1. Sr3VMnO8 (space group R3m), +2% biaxial strain in the (0001) plane: LDA+U electron effective mass 1.71 mₑ
2. Ga₂Al₂N₃As (space group No. 6), +2% uniaxial strain along [100]: WC DOS within ~0.2 eV of EF 0.070 states/eV per atom
3. zircon (ZrSiO₄): r²SCAN volume 11.0 Å³/atom [measured: volume = 10.94 Å³/atom (diffraction)]
4. SnGe (space group P63/mmc): revPBE DOS within ~0.2 eV of EF 0.497 states/eV per atom
5. Pd4GeSi3 (space group Pm), -1% biaxial strain in the (010) plane: RPBE DOS within ~0.2 eV of EF 0.241 states/eV per atom
6. lithium vanadium niobium oxide Li₂VNbO₆ (space group No. 146): PET-MAD-S 1.6 (machine-learned potential) (remark: without LO-TO splitting) highest Γ-point phonon frequency 889 cm-1
7. Pd4GeSi (space group C2/m), at 6 GPa: r²SCAN computed band gap Eg 0.00 eV
8. barium indium tantalum oxide Ba₂InTaO₆ (space group No. 123), -1.5% biaxial strain in the (110) plane: HSE06@PBE computed Eg (direct) 3.702 eV
9. zinc-blende CdS (space group F-43m): LDA volume 24.4 Å³/atom [measured: volume = 24.81 Å³/atom (diffraction)]
10. tausonite (SrTiO₃), at 2 GPa: GGA-PBEsol lattice parameter along the a axis 3.882 Å, density 5.207 g/cm^3, mean nearest-neighbour (NN) spacing 2.102 Å, minimum first-shell distance around Sr 2.745 Å, first-shell Sr bond distance (max.) 2.745 Å, (V − V0)/V0 -1.043 % [measured: SrTiO3 (Pm-3m) at ambient pressure: a = 3.92 Å (single crystal), density = 5.13 g/cm³ (synthetic)]
11. Ge₃Si (space group No. 8): PET-OMat-S (machine-learned potential) ΔEf 0.01 eV per atom
12. lead niobium tin oxide Pb₂NbSnO₆ (space group No. 123): BLYP DOS within ~0.2 eV of EF 0.229 states/eV per atom
13. CSi₇ (space group No. 215): GGA-PBEsol ν (Hill average) 0.238, theoretical Vickers hardness (Hv, empirical model) 10.58 GPa, longitudinal wave velocity of the polycrystalline aggregate 8.991 km/s, S-wave velocity of the polycrystalline material 5.274 km/s, ΘD (elastic) 674.5 K
14. indium sodium oxide InNaO (space group No. 123): r²SCAN DOS within ~0.2 eV of EF 0.196 states/eV per atom
15. Ti₄Si₃Ge (space group No. 10), at 10 GPa: LDA volume 13.3 Å³/atom
16. InSbTe3, sheet, +3% biaxial strain in its plane: r²SCAN (remark: doubtful) DOS within ~0.2 eV of EF 0.071 states/eV per atom
17. strontium titanium niobium oxide Sr₂TiNbO₆ (space group No. 123), at 8 GPa: GGA-PBEsol DOS within ~0.2 eV of EF 0.186 states/eV per atom
18. sodium copper sulfide Na₂Cu₄S₃ (space group No. 12), -1.2% biaxial strain in the (010) plane: r²SCAN volume 16.1 Å³/atom [measured: unstrained Na2Cu4S3 (C2/m): volume = 16.50 Å³/atom (diffraction)]
19. zinc cadmium telluride ZnCd₃Te₄ (space group No. 215): GGA-PBE computed band gap Eg 0.68 eV
20. strontium calcium vanadium oxide SrCaVO₄ (space group No. 107): LDA total magnetic moment per atom 0.11 Bohr magnetons per atom
21. TaSbO₅ (space group No. 65): GGA-PBE volume 19.0 Å³/atom
22. gadolinium rhodium boride GdRh₄B₄ (space group No. 137): PBE+U max. atomic spin moment ms 6.880 μB
23. ZnHgS2 (space group P-4m2): GGA-PBE computed Eg (direct) 0.590 eV
24. indium aluminum phosphide InAl₂P₃ (space group No. 156): GGA-PBEsol ΘD (elastic) 414.8 K